Compound; Space group; Case; Method; Remark; Result; experiment
KTlCdSnSe4; I222; -; DFT (PBEsol); -; K_0 26 GPa; -
Zr4Ni5Pt3Sn4; P-43m; -; DFT (PBEsol); -; average DOS within approximately ±0.4 eV of the Fermi level 0.591 states/eV per atom; -
Cu2In2SnSb; R3m; -; r2SCAN meta-GGA; -; ΔH_f 0.01 eV per atom; -
ScNbNi4Al2; P-6m2; -; SevenNet-l3i5 (machine-learned potential); -; ΔH_f -0.56 eV per atom; -
C2N4O4Te3; C2/c; +1.2% uniaxial strain along [010]; HSE06+D3; -; computed band gap 1.35 eV; -
B35 FeGe; -; -; DFT (PBEsol); -; "average DOS within approximately ±0.2 eV of the Fermi level 0.789 states/eV per atom; spin polarization near E_F -56.77 %; maximum atom-resolved spin moment 1.347 μ_B; magnetocrystalline anisotropy energy (MAE, easy axis positive) 0.041 meV per atom; magnetocrystalline anisotropy energy density (positive for an easy axis) 0.481 MJ/m³; orbital magnetic moment μ_L of the most magnetic species 0.044 μ_B"; ordered moment 1.7 μB (for Fe, roughly)
BeZnTe2; Pm; ordering with Pm symmetry, 50% of pairs unlike; HSEsol; -; computed band gap 2.52 eV; -
Eu3GaP3; Cmce; -; PBE+U; -; maximum atom-resolved spin moment 6.730 μ_B; -
C4H8N10O8; P-1; +0.8% equibiaxial strain in (010); rVV10; doubtful; m_h* (harmonic average over directions) 5.671 m_0; -
Sn4CdTe5; P-6m2; -; DFT (PBEsol); -; mean atomic volume 37.7 Å³/atom; -
cubic Laves phase UAl2; -; -; HSE06 hybrid DFT; -; magnetic moment 1.07 Bohr magnetons per atom; -
Ru5Pt4; I4/mmm; +3% [110] uniaxial strain; SevenNet-l3i5 (machine-learned potential); -; mean atomic volume 14.7 Å³/atom; -